Calculated properties

crystal, space group, case, method, remark, volume [Å³/atom], lab value
ReW₂O₉, "Cmmm, orthorhombic", uniaxial [100] strain of +1.5%, PBE, -, 14.0, -
beta-MoGe₂, -, -1% biaxial strain parallel to (001), PBE, -, 15.5, unstrained MoGe2 (Pnma): volume = 15.65 Å³/atom (diffraction)
Al3NPAs, P3m1, -, SCAN, -, 17.5, -
MoHf₂N₃, "P-3m1, trigonal", -, PBEsol, -, 10.8, -
Ta₃Si₅, "P4/mmm, tetragonal", -, PBEsol, -, 14.9, -
tetragonal CsAuCl3 perovskite, I4/mmm, +2.4% uniaxial strain along [001], MACE-MPA-0+D3(BJ) (machine-learned potential), -, 31.0, unstrained CsAuCl3 (I4/mmm): volume = 30.49 Å³/atom (diffraction)
Mg3HgS2Se2, Pmm2, -, PBE, -, 25.8, -
ordered Zr₀.₅Ti₀.₅Se₂, "P2₁/m, monoclinic", -, MACE-MPA-0+D3(BJ) (machine-learned potential), -, 21.3, Zr0.5Ti0.5Se2 (P2/m): volume = 23.13 Å³/atom (diffraction)
hcp Tc, -, -, r2SCAN, -, 14.2, volume = 14.30 Å³/atom (diffraction)
14H-SiC, -, +3% biaxial strain parallel to (0001), PET-OMat-S (machine-learned potential), -, 11.1, unstrained SiC (P3m1): volume = 10.35 Å³/atom (diffraction)
GaAlN2, P-6m2, -, PBE, -, 10.8, -
ZrHfS₂Se₂, "P3m1, trigonal", +1.2% biaxial strain parallel to (0001), PET-MAD-S 1.6+D3(BJ) (machine-learned potential), -, 24.2, -
InScO₃, "R3c, rhombohedral", -, PBEsol, -, 12.2, -
MnP-type PdSi, Pnma, -, PBE, -, 15.1, volume = 14.51 Å³/atom (diffraction)
V₂ZrHfSi₄, "Pmm2, orthorhombic", pressure: 2.5 GPa, SevenNet-l3i5 (machine-learned potential), doubtful: it relaxed to a cell whose proportions differ from the given one's by over 8%, 15.5, -
AuNiO2, P63/mmc, -, PBE, -, 11.7, -